Computed values

According to HSE12, a thin (11-20)-oriented layer of MgCu<sub>2</sub>Se<sub>2</sub> (about 8 Å thick, orientation given in the ordered crystal's axes, with tellurium in place of the outermost selenium) has a computed smallest direct gap of 1.816 eV.
At the HISS level, a (100) slab of AgCd<sub>2</sub>GaSe<sub>4</sub> (space group No. 121) (6.0-Å-thick slab) shows a computed smallest direct gap of 2.478 eV. When bulk AgCd2GaSe4 (Pmn21) is measured, the band gap is 1.7 eV (293 K, optical absorption edge).
According to r2SCAN, a (10-10) slab of Sr<sub>2</sub>NH (space group No. 166) (5.4-Å-thick slab) has a computed smallest direct gap of 0.409 eV.
At the LDA level, PbSnSe<sub>2</sub> (space group No. 160) shows a computed smallest direct gap of 0.989 eV.
At the HSE12s level, a (010) slab of Ti<sub>2</sub>Te<sub>3</sub> (space group No. 12) (7.5-Å-thick slab) shows a computed smallest direct gap of 0.760 eV.
At the GW (G0W0 from r²SCAN) level, the (110) surface of Ba2V2O7 (space group C2/m) (6.2 Å film) (remark: doubtful) shows a computed smallest direct gap of 6.621 eV. Experimentally, bulk Ba2V2O7 (P-1) has a band gap of 3.09 eV (powder, UV-visible absorption edge).
At the HSE06 level, a (10-10) slab of Pb<sub>4</sub>S<sub>2</sub>SeTe (space group No. 166) (3.7-Å-thick slab) shows a computed smallest direct gap of 1.093 eV.
According to HSE06, Ga<sub>2</sub>GeSe (space group No. 122) has a computed smallest direct gap of 1.097 eV.
At the HSE06 level, a (001) film of Mg2ZnO3 (about 13 Å thick ({100} on the underlying cubic axes), with Cd for the outermost Zn) shows a computed smallest direct gap of 2.736 eV.
According to PBEsol+D3(BJ), SiGeO<sub>4</sub> (space group No. 65) has a computed smallest direct gap of 2.823 eV.
At the HSE06 level, Ag<sub>2</sub>O<sub>3</sub> (space group No. 43) shows a computed smallest direct gap of 1.929 eV.
At the PBEsol level, a (010) slab of SrScCuTe<sub>3</sub> (space group No. 11) (10.5-Å-thick slab) shows a computed smallest direct gap of 0.489 eV.
At the PBEsol+D3(BJ) level, a (100) slab of Hg<sub>5</sub>Se<sub>2</sub>Te<sub>3</sub> (space group No. 119) (9.0-Å-thick slab) shows a computed smallest direct gap of 0.850 eV.
According to GAM, the (010) surface of BaMg2S3 (space group Immm) (7.7 Å film) has a computed smallest direct gap of 1.782 eV.
At the HISS level, a 2D form of W<sub>4</sub>SnS<sub>10</sub> (space group No. 8) (2 layers thick) shows a computed smallest direct gap of 0.220 eV.
According to HSE06+D3, Hf<sub>4</sub>ZrS<sub>5</sub>Se<sub>5</sub> (space group No. 8) has a computed smallest direct gap of 1.469 eV.
According to LDA, a (11-20) slab of CsBr<sub>3</sub> (space group No. 166) (6.4-Å-thick slab) has a computed smallest direct gap of 2.099 eV.
According to HSE06, a (100) slab of MgGa<sub>2</sub>SiN<sub>4</sub> (space group No. 121) (6.8-Å-thick slab) has a computed smallest direct gap of 0.802 eV.
According to HISS+SOC, In5AsSb4 (space group Cm) has a computed smallest direct gap of 0.231 eV.
According to HSE06, a (110) slab of Al<sub>2</sub>SbBi (space group No. 122) (8.8-Å-thick slab) has a computed smallest direct gap of 1.628 eV.
At the HSE06 level, Cd<sub>2</sub>In<sub>2</sub>O<sub>5</sub> (space group No. 160) shows a computed smallest direct gap of 1.602 eV and a hole mass (harmonic mean over directions) of 1.881 m_e.
According to HISS, the (100) surface of MgZn2S3 (space group Cmc21) (17.4 Å film) has a computed smallest direct gap of 4.472 eV.
At the HSE12 level, a (010) slab of Sc<sub>2</sub>Zr<sub>2</sub>O<sub>7</sub> (space group No. 12) (8.9-Å-thick slab) shows a computed smallest direct gap of 6.013 eV.
According to HSE06, a (10-10) slab of Na<sub>6</sub>OTe<sub>2</sub> (space group No. 164) (11.8-Å-thick slab) has a computed smallest direct gap of 2.129 eV.
At the HSEsol level, the (010) surface of InAl2P2As (space group Cm) (6.0 Å film) shows a computed smallest direct gap of 1.357 eV.
According to HSE06, Cd<sub>2</sub>HgSe<sub>2</sub>Te (space group No. 156) has a computed smallest direct gap of 0.428 eV.
According to rev-vdW-DF2, a 2D form of AlSCl (space group No. 156) (1 monolayer) has a computed smallest direct gap of 3.706 eV.
At the BEEF-vdW level, the (100) surface of Ga5NAs4 (space group Imm2) (5.8 Å film) shows a computed smallest direct gap of 0.834 eV.
According to HSE06, a (100) slab of AlHfNbO<sub>6</sub> (space group No. 102) (4.7-Å-thick slab) has a computed smallest direct gap of 4.992 eV.
According to HISS, the (100) surface of stannite CuZn2InS4 (space group I-42m) (10.8 Å film) has a computed smallest direct gap of 2.903 eV.
According to r2SCAN, Ga3Al2PAs4 (space group Cm) has a computed smallest direct gap of 1.729 eV.
According to HSEsol, a (001) slab of CoPSe (space group No. 198) (13.8-Å-thick slab) has a computed smallest direct gap of 1.119 eV.